formula	space group	case	observed	method	volume [Å³ per atom]
calcium lead oxide (Ca2Pb3O8)	C2/m	pressure: 15 GPa	-	r²SCAN+rVV10	13.5
barium gold indium germanide (BaAuInGe2)	I-4m2	-	-	LAK	26.0
magnesium cadmium zinc selenide (Mg2CdZnSe4)	P3m1	-	-	DFT (r2SCAN)	26.0
SiGe2P3	P-1	-	-	PBEsol+D3(BJ)	19.7
BeO	P42/mnm	-1% uniaxial strain along [110]	unstrained BeO (P42/mnm): volume 6.97 Å³/atom (diffraction)	Tersoff (force field)	7.9
Al6AsSb5	Pmm2	-	-	DFT (r2SCAN)	28.3
ordered Ta0.5Nb0.5W5	P-1	-	-	HISS+SOC	16.1
La5P4As	Immm	-	-	r²SCAN+D3(BJ)-ATM	28.0
CdSnS2	P63mc	-	-	DFT (LDA)	24.9
In4Al2NSbAs4	Pm	+1% [100] uniaxial strain	-	DFT (r2SCAN)	25.1
nickel palladium silver oxide (NiPdAg2O4)	P2/m	(001) biaxial strain, ε = +2%	-	PBEsol+U	12.4
rock-salt TiC	-	-	volume 10.13 Å³/atom (diffraction)	hybrid DFT (HSE06)	10.0